First-principles data

Experiment gives Cu2MnSnS4 (I-42m) an ordered moment of 4.28 μB (for Mn, at 2 K, by neutron diffraction, on a single crystal). When stannite Cu₂MnSnS₄ (-1.5% biaxial strain in the (100) plane) is calculated with GGA-PBE, the N(E) within ~0.2 eV of E_F is 0.121 states/eV per atom, the spin polarization near the Fermi level is 17.14 %, the maximum local spin moment is 4.099 Bohr magnetons, the strain energy per atom is 1.992 meV per atom and the mean in-plane stress σ_∥ (positive = tensile) is -0.957 GPa.
We ran GGA-PBEsol on Sr2RhO4 (space group I4/mmm) and found that its N(E) within ~0.2 eV of E_F is 0.477 states/eV per atom, its spin polarization near the Fermi level is -36.82 % and its maximum local spin moment is 0.639 Bohr magnetons.
When Li₃Ca₃CdPb (space group R3̄m) is calculated with GGA-PBEsol, the N(E) within ~0.2 eV of E_F is 0.769 states/eV per atom.
We ran AM05 on TiTa2NbC4 (space group C2/m) (+2% uniaxial strain along [100]) and found that its N(E) within ~0.2 eV of E_F is 0.327 states/eV per atom.
We ran DFT-LDA on PtTe (space group R-3m) (+2% biaxial strain in the (0001) plane) and found that its N(E) within ~0.2 eV of E_F is 0.502 states/eV per atom and its mean magnitude of the group velocity on the Fermi surface is 7.827 10⁵ m/s.
We ran rev-vdW-DF2 on AlB₃As₄ (space group Imm2) (remark: doubtful) and found that its N(E) within ~0.2 eV of E_F is 0.057 states/eV per atom.
We ran GGA-PBE on Nb₂CN (space group P4/mmm) (+4.5% shear strain between [001] and [110]) (remark: doubtful: the differences between the cells may be largely numerical noise or rounding) and found that its N(E) within ~0.2 eV of E_F is 0.455 states/eV per atom.
When PdSe (space group Fm3̄m) is calculated with GGA-PBE, the N(E) within ~0.2 eV of E_F is 0.603 states/eV per atom, the mean magnitude of the group velocity on the Fermi surface is 9.106 10⁵ m/s and the energy relative to the P42/m phase is 126.2 meV per atom.
We ran GGA-PBEsol on TaNb₃V₂C₃ (space group Cm) (+4.5% shear strain between [001] and [010]) and found that its N(E) within ~0.2 eV of E_F is 0.413 states/eV per atom, its strain energy per atom is 7.718 meV per atom and its shear component of the stress tensor is 4.277 GPa.
When WNbSe2Te2 (space group P3m1) is calculated with LDA+SOC, the N(E) within ~0.2 eV of E_F is 0.595 states/eV per atom.
We ran r²SCAN on ordered GaP₀.₅Sb₀.₅ (space group Cm) (on the lattice of In2PSb) and found that its N(E) within ~0.2 eV of E_F is 0.333 states/eV per atom.
When bct Sn (space group I4/mmm) is calculated with PBE+D3, the N(E) within ~0.2 eV of E_F is 0.524 states/eV per atom and the mean magnitude of the group velocity on the Fermi surface is 15.33 10⁵ m/s.
We ran GGA-PBEsol on Ba₂TiRuO₆ (space group P4/mmm) and found that its N(E) within ~0.2 eV of E_F is 0.369 states/eV per atom, its spin polarization near the Fermi level is 8.01 %, its shear modulus (VRH average) is 103.3 GPa, its VRH Young's modulus is 261.1 GPa, its stiffness matrix element C11 is 304.6 GPa and its stiffness matrix element C12 is 142.2 GPa.
When TiTaSi4 (space group Amm2) is calculated with GGA-PBEsol, the N(E) within ~0.2 eV of E_F is 0.433 states/eV per atom.
We ran GGA-PBEsol on Fe₂S₃ (space group R3̄c) (+3% uniaxial strain along [0001]) (remark: doubtful) and found that its N(E) within ~0.2 eV of E_F is 0.499 states/eV per atom.
We ran DFT-LDA on FePtNi2 (space group P-6m2) and found that its N(E) within ~0.2 eV of E_F is 1.066 states/eV per atom, its mean magnitude of the group velocity on the Fermi surface is 2.947 10⁵ m/s, its spin polarization near the Fermi level is -57.75 % and its maximum local spin moment is 2.574 Bohr magnetons.
When MgAg₃ (space group I4/mmm) is calculated with PW91, the N(E) within ~0.2 eV of E_F is 0.285 states/eV per atom and the mean magnitude of the group velocity on the Fermi surface is 13.09 10⁵ m/s.
We ran GGA-PBE on ZrTi₂N₃ (space group Immm) (+1% biaxial strain in the (010) plane, other dimensions held) and found that its N(E) within ~0.2 eV of E_F is 0.437 states/eV per atom, its strain energy per atom is 3.942 meV per atom and its mean in-plane stress σ_∥ (positive = tensile) is 5.961 GPa.
We ran GGA-PBE on fluorite-type PtSn₂ (-1.6% biaxial strain in the (001) plane) and found that its N(E) within ~0.2 eV of E_F is 0.360 states/eV per atom, its mean magnitude of the group velocity on the Fermi surface is 8.720 10⁵ m/s, its strain energy per atom is 4.119 meV per atom and its mean in-plane stress σ_∥ (positive = tensile) is -1.975 GPa.
When CrTaS₄ (space group Cmmm) is calculated with GGA-PBE, the N(E) within ~0.2 eV of E_F is 0.380 states/eV per atom, the spin polarization near the Fermi level is 50.52 % and the maximum local spin moment is 2.384 Bohr magnetons.
When TiNb₂MoN₄ (space group P3m1) (+1% biaxial strain in the (11-20) plane) is calculated with optB88-vdW, the N(E) within ~0.2 eV of E_F is 0.398 states/eV per atom.
When MoReS₂Se₂ (space group P3m1) is calculated with PBE+D3(BJ), the N(E) within ~0.2 eV of E_F is 0.472 states/eV per atom.
When ordered W₀.₅Mo₀.₅Ge₀.₅Si₁.₅ (space group Amm2) (+2% uniaxial strain along [100]) is calculated with GGA-PBE (remark: doubtful), the N(E) within ~0.2 eV of E_F is 0.109 states/eV per atom.
We ran PBE+D3(BJ) on ordered Hf₀.₅Ti₀.₅S₀.₅Se₁.₅ (space group P3m1) (+1.5% uniaxial strain along [11-20]) (remark: doubtful) and found that its N(E) within ~0.2 eV of E_F is 0.151 states/eV per atom.
When Ge₂Ga₂Te₅ (space group P3̄m1) (+2.4% biaxial strain in the (0001) plane) is calculated with r2SCAN+rVV10 (remark: doubtful: the k-mesh, or the interpolation on it, may be too coarse), the N(E) within ~0.2 eV of E_F is 0.305 states/eV per atom.
We ran revTPSS on TaCrN₂ (space group P4/mmm) and found that its N(E) within ~0.2 eV of E_F is 0.448 states/eV per atom, its spin polarization near the Fermi level is 9.89 % and its maximum local spin moment is 2.502 Bohr magnetons.
We ran PBEsol+D3(BJ) on CuS (space group P4₂/mmc) (+3% biaxial strain in the (001) plane) and found that its N(E) within ~0.2 eV of E_F is 0.381 states/eV per atom and its mean magnitude of the group velocity on the Fermi surface is 6.463 10⁵ m/s.
As measured, NbN (Fm-3m) has a plasma energy of 8.89 eV (film, Drude-Lorentz fit to a published dielectric function) and a plasma energy of 10.6 eV (film, ellipsometry). When delta′-NbN (space group P6₃/mmc) is calculated with GGA-PBE, the N(E) within ~0.2 eV of E_F is 0.204 states/eV per atom, the mean magnitude of the group velocity on the Fermi surface is 4.525 10⁵ m/s, the ħω_p (directional average) is 3.292 eV, the ω_p (basal plane) is 3.069 eV, the Drude plasma energy ħω_p along the c axis is 3.696 eV and the ρ × λ (directional average) is 21.98 10⁻¹⁶ Ω m².
When ZrTi2V2N5 (space group Immm) is calculated with WC, the N(E) within ~0.2 eV of E_F is 0.601 states/eV per atom.
We ran GGA-PBE on RuCo (space group Cmmm) and found that its N(E) within ~0.2 eV of E_F is 1.542 states/eV per atom, its mean magnitude of the group velocity on the Fermi surface is 3.383 10⁵ m/s, its spin polarization near the Fermi level is -17.09 % and its maximum local spin moment is 1.754 Bohr magnetons.
We ran GGA-PBEsol on AgInCuSn (space group Pm) (-2% uniaxial strain along [001]) and found that its N(E) within ~0.2 eV of E_F is 0.346 states/eV per atom, its strain energy per atom is 1.273 meV per atom and its uniaxial stress (+ tensile, − compressive) is -0.862 GPa.
We ran r²SCAN on MoSiC₂ (space group P4̄m2) and found that its N(E) within ~0.2 eV of E_F is 0.677 states/eV per atom and its mean magnitude of the group velocity on the Fermi surface is 3.807 10⁵ m/s.